Computed values

CsTi12Mo6N21 (P-31m, no. 162) | r²SCAN | ΔHf: -1.30 eV/atom
Lu2(CN2)3 (R-3c, no. 167), He_{i} | r²SCAN | binding energy (BE) of one additional He atom: -0.09 eV | relaxation volume of one He interstitial: 1.8 Å3 | He-induced change in net cell magnetic moment (one atom added): 0.00 μ_B
MnO2 (Pnma, no. 62) | r2SCANh | band gap calculated with the r2SCANh hybrid functional: 1.97 eV | ΔEg (smallest vertical gap minus band gap, r²SCANh): 0.01 eV [measured: MnO2 (β): band gap 0.26 eV (thermal gap from intrinsic conduction, intrinsic conductivity vs temperature)]
CsNi14Al8P2 (P4/mmm, no. 123) | r²SCAN | area-weighted mean surface energy from the Wulff construction: 0.75 J/m² | percentage of total facet area from the dominant form in the equilibrium morphology: 67 % | ECS flatness: 4.25 | elongation ratio of the Wulff shape: 1 | sphericity Ψ of the equilibrium particle shape: 0.66 | formation energy E_f of 5 nm NPs: -0.451 eV/atom
AgBiCu15Ga8Al7Te32 (P1, no. 1) | HSEsol | calculated energy gap: 1.44 eV
LaC9 (C2/m, no. 12) | r2SCAN+rVV10 | ΔHf: -0.09 eV/atom
TlInO2(OH)2 (P21/c) | HSE06+D3 | ΔHf: -1.16 eV/atom
Nb2Mo3S8Cl2 (R3m, no. 160) | HSE06+D3 | atomic volume: 17.2 Å³/atom
(11-20) wurtzite CdSe surface (P63mc, no. 186) | r2SCAN+rVV10 | surface energy: 0.44 J/m²
Mg2NiHg (Fm-3m, no. 225) | HSE06 | calculated energy gap: 0.00 eV
LaY3O6 (R3, no. 146) | an estimate of Ce³⁺'s light (r2SCAN+U ΔSCF and a learned potential's force constants) | estimated Stokes shift for trivalent cerium: 0.77 eV | estimated FWHM of each of the two Ce³⁺ emission bands at 300 K: 356 meV
K2Cu7ZnS6 (Cmm2, no. 35) | r²SCAN | atomic volume: 17.6 Å³/atom
Cr5O12 (Pbcn, no. 60) | r2SCAN+U | bulk elastic modulus: 68 GPa
Cs8TaNbAs2S6 (P1, no. 1) | HSE06+D3 | calculated SOC-corrected band gap: 2.55 eV | crystallographic density Dx: 4.46 g cm⁻³ | decomposition energy (negative if stable): 55 meV atom⁻¹
Bi7SnSi5O20(AsO4) (P1, no. 1) | HSE06 | calculated lowest direct bandgap: 3.68 eV | calculated SOC-corrected band gap: 3.28 eV | crystallographic density Dx: 6.39 g cm⁻³ | decomposition energy (negative if stable): 34 meV atom⁻¹
Rh3Al (I4/mmm, no. 139) | r²SCAN | magnetic moment per atom: 0.00 Bohr magnetons per atom
LuMgAlSe4 (Imma, no. 74) | r2SCANh | calculated lowest direct bandgap: 1.63 eV | calculated SOC-corrected band gap: 1.50 eV | crystallographic density Dx: 5.32 g cm⁻³ | decomposition energy (negative if stable): 57 meV atom⁻¹
(10-1) La8LuSc7SbAsSe12S8Br2 surface (P1, no. 1) | r²SCAN | surface energy: 0.61 J/m²
Zr2GeSiSbTe (Pmm2, no. 25) | r²SCAN | crystallographic density Dx: 6.99 g cm⁻³ | decomposition energy (negative if stable): 42 meV atom⁻¹ | cohesive energy: 4.86 eV/atom | Fermi-level density of states: 0.27 per eV per atom
(011) RbTaTeO6 surface (Imma, no. 74) | r²SCAN | VBM depth below vacuum: 4.96 eV
CuAlTe2 (Pmc21, no. 26) | r²SCAN | magnetic moment per atom: 0.00 Bohr magnetons per atom
(001) Ta4RhPt7 surface (C2, no. 5) | r²SCAN | surface energy: 1.91 J/m²
Y5Ge4Te (Pmmn, no. 59) | r²SCAN | crystallographic density Dx: 5.95 g cm⁻³ | decomposition energy (negative if stable): 61 meV atom⁻¹ | cohesive energy: 4.93 eV/atom | Fermi-level density of states: 0.47 per eV per atom
SrLaMgTaO6 (P21, no. 4) | HSE06 | magnetic moment per atom: 0.00 Bohr magnetons per atom
Sb8Te9 (R-3m) | r2SCAN+rVV10 | γ (most stable face and termination): 0.14 J/m² | work function Φ for the most stable facet and termination: 4.44 eV
Ba4GeTe2 (I-42d) | r2SCAN+rVV10 | crystallographic density Dx: 5.31 g cm⁻³ | decomposition energy (negative if stable): 12 meV atom⁻¹ | cohesive energy: 4.05 eV/atom
CsVO3 (Pbcm, no. 57) | r2SCAN+rVV10 | atomic volume: 18.6 Å³/atom [measured: volume 19.11 Å³/atom (diffraction)]
MgAl4As4Te (Pca21) | DD-RSH-CAM with spin-orbit coupling | calculated energy gap: 2.39 eV
Cs2C13As3 (P-3, no. 147) | r2SCAN+rVV10 | crystallographic density Dx: 2.71 g cm⁻³ | decomposition energy (negative if stable): 65 meV atom⁻¹ | cohesive energy: 6.26 eV/atom | Fermi-level density of states: 0.28 per eV per atom
(001) Nb4Mo7Au6Si20 surface (I4/mmm, no. 139), alternative termination | r²SCAN | workfunction: 4.95 eV
FeTi3TaO10 (C2/m) | r2SCAN+U | magnetic moment per atom: 0.00 Bohr magnetons per atom
Mg8MoCd7AlSn15As32 (P-4) | r2SCAN+rVV10 | bulk elastic modulus: 57 GPa